Q: What does r2SCAN meta-GGA give for CoMn3W2 (space group R-3m) (lattice parameters set to Nb2Mn3Co values)?
A: The average nearest-neighbor distance is 2.490 Å and the ⟨d⟩ from the W site to its 16 NNs is 2.828 Å.

Task: estimate the DFT (PBEsol) result for Co4TaCa2Si3 (space group P-4m2) (remark: without LO-TO splitting).
Answer: highest Γ-point phonon frequency 385 1/cm

Task: estimate the PET-OMat-S (machine-learned potential) result for AlCd8 (space group I4/mmm).
Answer: ΔEf 0.05 eV/atom

Q: What does B3LYP give for AlKSe2 (space group I4/mcm) ((001) biaxial strain, ε = -1.2%)?
A: The calculated bandgap energy is 4.40 eV.

Task: estimate the PET-OMat-S (machine-learned potential) result for Zn2BeMnS4 (space group I-42m).
Answer: incompressibility 71 GPa

Q: What does MACE-MPA-0 (machine-learned potential) give for Ni3Fe2V (space group P4/mmm)?
A: The incompressibility is 199 GPa.

Task: estimate the WC result for fcc copper (+1.5% uniaxial strain parallel to [001]).
Answer: near-Fermi-level density of states (DOS, window half-width ≈ 0.2 eV) 0.293 states/eV per atom and mean Fermi velocity ⟨vF⟩ 11.15 10⁵ m/s

Task: estimate the DFT (PBEsol) result for gallium bismuthide (space group I4/m) (at 3 GPa).
Answer: atomic volume 24.1 Å³ per atom

Q: What does r2SCAN meta-GGA give for KBiNb2O6 (space group I-42m)?
A: The atomic volume is 13.0 Å³ per atom.

Q: What does PET-MAD-S 1.6 (machine-learned potential) give for TlIF6 (space group R-3m)?
A: The lowest zone-center optical phonon frequency (negative if imaginary) is -85.53 1/cm.

Q: What does DFT (PBEsol) give for Re2MoB4 (space group Immm)?
A: The ΔEf is -0.25 eV/atom.

Q: What does PBE0 give for Hg3S2Te (space group Cm) (remark: doubtful: it includes the strain energy of another functional's geometry)?
A: The relative energy vs. Imm2 ordering is 0.003 meV/atom.

Q: What does DFT (PBEsol) give for BaSr2Cu4 (space group Immm) (remark: without LO-TO splitting)?
A: The highest Γ-point phonon frequency is 163 1/cm.

Q: What does DFT (PBEsol) give for Al4Ga3N3As4 (space group Imm2) (+4.5% shear deformation between [010] and [001])?
A: The near-Fermi-level density of states (DOS, window half-width ≈ 0.4 eV) is 0.133 states/eV per atom, the energy relative to the unstrained structure is 6.295 meV/atom and the shear stress is 2.669 GPa.

Task: estimate the DFT (PBEsol) result for Cu10AlCo (space group P-62m).
Answer: net spin moment 0.11 μB/atom

Q: What does BEEF-vdW give for Cu2LuLaO6 (space group R32)?
A: The atomic volume is 11.6 Å³ per atom.

Task: estimate the MACE-MPA-0 (machine-learned potential) result for AlIn5Co6 (space group Cmmm) (remark: without LO-TO splitting).
Answer: highest Γ-point phonon frequency 256 1/cm

Q: What does PET-OMat-S (machine-learned potential) give for Sn4Mn4YGd2 (space group Immm) (remark: not the ground state)?
A: The atomic volume is 22.3 Å³ per atom.

Q: What does r2SCAN meta-GGA give for Ni4Y2MgSi3 (space group P-4m2) ((110) biaxial strain, ε = +1%)?
A: The atomic volume is 15.5 Å³ per atom.

Task: estimate the r²SCAN+D3(BJ) result for C18H16Cl2N4O2S2 (space group P-1).
Answer: atomic volume 10.5 Å³ per atom
In experiments on it, the volume is 11.07 Å³/atom (300 K, diffraction).

Q: What does HSE06 hybrid DFT give for Al2Ga2AgCu3Te8 (space group C2)?
A: The calculated bandgap energy is 1.02 eV.

Task: estimate the PET-OMat-S (machine-learned potential) result for Li2NaKRb4Te4 (space group I-42m).
Answer: C44 3.99 GPa, Poisson's ratio (Hill) 0.330, longitudinal sound velocity vl (polycrystalline) 2.613 km s⁻¹, S-wave velocity of the polycrystalline material 1.317 km s⁻¹ and Debye temperature from elastic constants 130.7 K

Task: estimate the DFT (PBEsol) result for FeCo2B2 (space group P4/mbm) (lattice parameters set to W2FeB2 values).
Answer: average nearest-neighbor distance 2.096 Å and ⟨d⟩ from the Co site to its 6 NNs 2.293 Å

Q: What does HSE06 hybrid DFT give for Ca3V2O8 (space group C2/m)?
A: The calculated bandgap energy is 5.14 eV.
When Ca3V2O8 (R3c) is measured, the band gap is 3.55 eV (powder, UV-vis diffuse reflectance).